DFT results

Q: What does GGA-PBEsol give for ordered Cd0.25Zn0.75S [Cm, no. 8]?
A: The formation energy is -0.7 eV per atom.

Task: estimate the r²SCAN result for LaGa2 [P6/mmm, no. 191].
Answer: formation energy -0.8 eV per atom
Experiment gives LaGa2 (P6/mmm) a formation enthalpy of -208 kJ/mol (give or take 0.025, by direct synthesis calorimetry).

Task: estimate the GGA-PBEsol result for NiCuSn2 [P-3m1, no. 164].
Answer: formation energy -0.2 eV per atom

Q: What does GGA-PBEsol give for ordered TiTa0.5Nb0.5C2 [P4/mmm, no. 123]?
A: The formation energy is -0.8 eV per atom.

Task: estimate the GGA-PBEsol result for IrAgCu2 [P3m1, no. 156].
Answer: formation energy 0.2 eV per atom

Q: What does r²SCAN give for Sc2InYN4 [Cmmm, no. 65]?
A: The formation energy is -1.5 eV per atom.

Task: estimate the r²SCAN result for TiTa2VC4 [P4/mmm].
Answer: formation energy -0.8 eV per atom

Q: What does GGA-PBEsol give for chromatite (calcium chromate)?
A: The formation energy is -2.5 eV per atom.
Experiment gives CaCrO4 (I41/amd) a formation enthalpy of -1379 kJ/mol (298.15 K).

Task: estimate the GGA-PBEsol result for InAl2P2As [I-4m2, no. 119].
Answer: formation energy -0.4 eV per atom

Task: estimate the PW91 result for MgCu2 [Fd-3m].
Answer: formation energy -0.2 eV per atom
When MgCu2 (Fd-3m) is measured, the formation enthalpy is -33.55 kJ/mol (calorimetry).

Task: estimate the r²SCAN result for RuIrPtCu [P3m1, no. 156].
Answer: formation energy 0.1 eV per atom

Task: estimate the GGA-PBEsol result for TiAgAl2 [P4/mmm].
Answer: formation energy -0.3 eV per atom